Calculated properties

ordered Hf0.75Ti0.25Se2 (P-3m1, #164) / r2SCAN+D3(BJ) / volume: 24.3 Å³/atom
AgScInAl (Pmmm) / PET-MAD-S 1.6 (machine-learned potential) / volume: 19.4 Å³/atom
CuY2Se (Cmcm, #63) / PET-OMAD-S (machine-learned potential) / volume: 22.3 Å³/atom
ordered Pb2BiI0.5Br0.5 (P2/m, #10) / DFT (PBEsol) / volume: 34.6 Å³/atom
WCu2Se4 (P-42m, #111) / DFT-LDA / volume: 22.5 Å³/atom
Te4O6ClF3 (P1, #1) / rev-vdW-DF2 / volume: 15.6 Å³/atom
ordered Rb0.2K0.8F (C2/m, #12) / r2SCAN meta-GGA / volume: 19.5 Å³/atom
PtWHf2 (Cmmm, #65) / BEEF-vdW / volume: 18.4 Å³/atom
Pb2MgN6Ge6O6 (R-3) / r2SCAN meta-GGA / volume: 15.4 Å³/atom
Mg4SiGe (P4/mmm) / r2SCAN0 / volume: 21.1 Å³/atom
La2OSe2 (Cmc2_1, #36) / DFT (PBEsol) / volume: 24.3 Å³/atom
Sc2Lu2CS3 (Cmmm, #65) / PET-OMAD-S (machine-learned potential) / volume: 17.0 Å³/atom
SnNb3C (Cmcm, #63) / MS-B86bl / volume: 16.2 Å³/atom
Al6Zn2ScHf3 (R3m, #160) / PET-OMAD-S (machine-learned potential) / volume: 16.7 Å³/atom
Sr2Pd4As3 (I-4m2) / r2SCAN+D3(BJ)-ATM / volume: 20.6 Å³/atom
Zn2Pd8As (Immm, #71) / PET-OMat-S (machine-learned potential) / volume: 15.6 Å³/atom
CuC4N2H4Cl2 (C2/m) / r2SCAN+D3(BJ)-ATM / volume: 11.4 Å³/atom; vs measured: volume = 11.66 Å³/atom (293 K, diffraction)
CdIn2SnP4 (I-42m) / PBEsol+D3(BJ) / volume: 24.4 Å³/atom
ordered Cs0.5Rb0.5AuO (Immm, #71) / r2SCAN+D3(BJ)-ATM / volume: 25.1 Å³/atom
ordered KRhSe0.5S1.5 (Cm, #8) / DFT (PBEsol) / volume: 20.4 Å³/atom
Mg2OsRuO8 (P2) / DFT (PBEsol) / volume: 10.8 Å³/atom
Hf3ZrSe8 (R-3m) / r2SCAN+D3(BJ) / volume: 25.8 Å³/atom
ordered ScGa0.5Al0.5O3 (R-3, #148) / MS0 / volume: 10.3 Å³/atom
ordered RbAlSe0.5S1.5 (P1, #1) / r2SCAN meta-GGA / volume: 29.4 Å³/atom